tetragonal TaSiC2 (I-42d) by r2SCAN+SOC → calculated band-gap energy 0.0 eV
C (carbon), sheet, bilayer, parallel stacking, C over C by r2SCAN+rVV10 (remark: doubtful) → E_vac − EF 4.3 eV
orthorhombic Zr2Mo (Fmmm) by DFT (PBE) → DOS within ~0.4 eV of EF 1.271 states/eV per atom
MnBi2Te4, sheet by PBE+D3(BJ) → CBM depth below vacuum 4.1 eV
Cu2MnIn (Fm-3m) by DFT-LDA → total magnetic moment per atom 0.9 μB per atom [experiment: saturation moment per atom 1 μB (moment per Mn)]
tulameenite (FePt2Cu) by EAM (force field) (remark: not the ground state) → V/N 13 Å3/atom
rhombohedral AlInGa2SbAs3 (R3m), 1/1 superlattice by GFN1-xTB (tight binding) → V/N 25 Å3/atom
orthorhombic Sn2SeS (Pmc2_1) by rev-vdW-DF2 → V/N 26 Å3/atom